Simulation summary

r²SCAN gives cubic CaNaFr2F6 (No. 225) a volume of 18.7 Å³/atom. r²SCAN gives orthorhombic GaErSr2S5 (No. 36) a volume of 23.8 Å³/atom. r²SCAN+rVV10 gives monoclinic USe2Cl2 (No. 12) a volume of 28.0 Å³/atom. Measurements on ZnEu2BaO5 (Pnma) find a volume of 14.48 Å³/atom (diffraction). r²SCAN gives orthorhombic ZnEu2BaO5 (No. 62) a volume of 14.5 Å³/atom. r²SCAN+rVV10 predicts that CsRbGa2Cl8 (R-3) has a volume of 31.0 Å³/atom. r²SCAN+rVV10 predicts that orthorhombic ordered TlOBr0.5Cl0.5 (No. 25) has a volume of 21.9 Å³/atom. When IrNbSi (Pnma) is measured, the volume is 14.76 Å³/atom (diffraction). r²SCAN gives orthorhombic IrNbSi (No. 62) a volume of 14.8 Å³/atom. r²SCAN predicts that Na8VAs4 (Fd-3m) has a volume of 24.5 Å³/atom. r²SCAN predicts that tetragonal CoCeP (No. 109) has a volume of 17.4 Å³/atom. r²SCAN predicts that La4PdGa (C2/c) has a volume of 29.3 Å³/atom. r²SCAN+rVV10 gives orthorhombic Ni3K2Te4 (No. 69) a volume of 26.9 Å³/atom. r²SCAN+rVV10 gives C15H16IN3O5 (P-1) a volume of 9.9 Å³/atom. r²SCAN gives tetragonal Pt5HfAs (No. 123) a volume of 16.5 Å³/atom. r²SCAN predicts that monoclinic Sn2Au3Rb2 (No. 14) has a volume of 34.1 Å³/atom. r²SCAN gives tetragonal Ru5MnTa2B2 (No. 127) a volume of 12.7 Å³/atom. r²SCAN+rVV10 predicts that monoclinic Pu2MgI6 (No. 12) has a volume of 37.7 Å³/atom.